Simulation summary

We ran SevenNet-0+D3(BJ) (machine-learned potential) on neutral S on the Sb site (3-fold site) in Sb2SSeI2 [#31] (24-atom supercell, referenced to the pure elements) and found that its ΔEf is 1.47 eV.
We ran PBEsol on Al3Ga3As5P [#8] and found that its D_calc is 4.305 g/cm^3, its mean nearest-neighbour (NN) spacing is 2.425 Å, its length of lattice vector a is 17.34 Å, its length of lattice vector b is 3.988 Å, its unit cell dimension c is 7.977 Å and its β (conventional cell) is 103.3 °.
We ran PET-OMat-S (machine-learned potential) on Nb replacing W in a sheet of WCu2P2Cl2 (1/4 substitution) and found that its substitution energy E_sub is -1.15 eV.
We ran r2SCAN+D3(BJ)-ATM on P substituting for C (site 2 of 6) in TiSiC2 [P3m1] (1 in 24) (remark: doubtful: it includes the strain energy of another functional's geometry) and found that its substitution energy E_sub is 1.43 eV.
We ran PBEsol on a neutral Cu interstitial in GeSi7 [P-43m] (32-atom cell, Si-rich) and found that its ΔEf is 1.38 eV.
We ran PBE on the (110) surface of β-brass (CuZn) [Pm-3m] (10.5 Å film) and found that its surface energy γ is 1.08 J m⁻².
When a neutral Se vacancy (5-fold site) in NaPSe2 [C2/m] (32-atom cell) is calculated with HSE06@PBE, the theoretical HOMO-LUMO gap is 0.646 eV.
When the (10-10) NbTaC2 surface [#166] (thickness t = 5.5 Å) is calculated with PBE, the mean nearest-neighbour (NN) spacing is 2.051 Å, the slab thickness d between the centres of the outermost atoms is 4.325 Å and the minimum atomic pair distance r_min is 2.016 Å.
When Ru replacing Ir in C15 Ir2Sr (1/16 substitution) is calculated with PBEsol, the substitution energy E_sub is 0.90 eV.
We ran PBEsol on InAl2ScO6 [#146] and found that its G_Hill is 98.03 GPa, its isotropic Young's modulus in the Voigt–Reuss–Hill (VRH) scheme is 253.7 GPa, its elastic stiffness coefficient c11 is 363.9 GPa, its elastic stiffness coefficient c12 is 164.1 GPa, its elastic stiffness coefficient c13 is 124.0 GPa and its elastic stiffness coefficient c33 is 308.9 GPa.
When a (001) film of Ba2SnO4 (about 13 Å thick) is calculated with LDA, the length of lattice vector a is 4.103 Å and the mean nearest-neighbour (NN) spacing is 2.228 Å.
We ran MACE-MPA-0+D3(BJ) (machine-learned potential) on the (11-20) surface of InGaZnO4 [R3m] (5.0 Å film) and found that its surface energy γ is 1.37 J m⁻².
When a (11-20) film of Al4C2Si (about 7 Å thick (on the ordered crystal's own axes), with Ge for the outermost Si) is calculated with r2SCAN, the theoretical band gap Eg is 0.46 eV.
We ran r2SCAN on the (100) surface of CsCrCl3 [C2/m] (18.6 Å film) (remark: not the ground state) and found that its highest spin moment of any atom is 3.751 Bohr magnetons.
When the (10-10) FeNi surface [#166] (thickness t = 4.3 Å) is calculated with PBEsol, the net magnetization is 1.75 μB/atom.
When Al12MoWZr2 [#47] is calculated with PBEsol, the volume per atom is 15.9 Å^3/atom.
When the (100) CuBiSeO surface [#129] (thickness t = 5.8 Å) is calculated with r2SCAN, the theoretical band gap Eg is 0.00 eV. In experiments on bulk CuBiSeO (tetragonal ZrSiCuAs-type, P4/nmm), the band gap is 0.84 eV (powder, UV-Vis-NIR diffuse reflectance).
When an atomically thin sheet of Ge4SeS3 is calculated with MS2, the ionization energy is 4.96 eV.
We ran HSE06@PBE on an atomically thin sheet of HfSSe [#10] (3 ML) and found that its theoretical band gap Eg is 1.41 eV.
When Pb4Ag [#68] is calculated with PBEsol, the DOS near EF (about ±0.4 eV) is 0.474 states/eV per atom.
When a neutral Li interstitial in Si3GeO8 [C2] (24-atom cell) is calculated with RPBE, the M_tot per cell is 1 Bohr magnetons and the highest spin moment of any atom is 0.216 Bohr magnetons.
When Ag2CuAl [I-4m2] is calculated with PET-OMat-S (machine-learned potential) (remark: without LO-TO splitting), the top zone-centre optical mode is 215 cm⁻¹.
When neutral Si on the C site (site 5 of 5) in Si6C5Ge [#8] (cell size N_atoms = 24) is calculated with vdW-DF-cx, the DOS near EF (about ±0.4 eV) is 0.089 states/eV per atom.
When Al4As3Sb [#8] is calculated with PBEsol0, the theoretical band gap Eg is 2.23 eV.
We ran MACE-MPA-0 (machine-learned potential) on MoCrN2 [#156] and found that its elastic stiffness coefficient c44 is 158.4 GPa and its Voigt-Reuss-Hill Poisson ratio ν_VRH is 0.297.
We ran r2SCAN+rVV10 on SnGaAg6 [#187] and found that its volume per atom is 17.6 Å^3/atom.
We ran MACE-MPA-0 (machine-learned potential) on Sn2Mn6YGe4 [#187] and found that its G_Hill is 69.78 GPa, its isotropic Young's modulus in the Voigt–Reuss–Hill (VRH) scheme is 164.2 GPa, its largest normal-mode wavenumber at the simulation cell's Brillouin-zone center is 282.0 cm⁻¹, its energy of mixing ΔE_mix (reference states: YMn6Sn6 and YMn6Ge6, both in space group P6/mmm) is 71.97 meV atom⁻¹, its Voigt-Reuss-Hill Poisson ratio ν_VRH is 0.176 and its isotropic aggregate VP is 4.848 km/s.
We ran PET-OMAD-S+D3(BJ) (machine-learned potential) on Bi3SbSe3Te3 [#6] and found that its G_Hill is 21.83 GPa, its isotropic Young's modulus in the Voigt–Reuss–Hill (VRH) scheme is 56.22 GPa and its Voigt-Reuss-Hill Poisson ratio ν_VRH is 0.288.
When W substituting for Hf in HfTiSi4 [F222] (1 in 6) is calculated with PBE, the length of lattice vector a is 4.901 Å, the length of lattice vector b is 8.423 Å, the unit cell dimension c is 8.715 Å, the average bond length at the dopant site (10 nearest neighbors) is 2.697 Å and the change in average atomic volume is -1.690 %.
We ran MACE-MPA-0+D3(BJ) (machine-learned potential) on gold sesquioxide [#43] and found that its ΔHf is -0.16 eV/atom. Experimentally, it has a formation enthalpy of -13 kJ/mol.
We ran PBEsol on neutral interstitial Li in Al4CdMgO8 [#216] (cell size N_atoms = 28) and found that its theoretical widest band gap in the vicinity of the Fermi level is 3.253 eV and its theoretical HOMO-LUMO gap is 0.000 eV.
When a neutral missing Te atom (site 5 of 7) in Mo2W2SeTe7 [#6] (cell size N_atoms = 24) is calculated with r2SCAN+rVV10, the DOS near EF (about ±0.4 eV) is 0.336 states/eV per atom.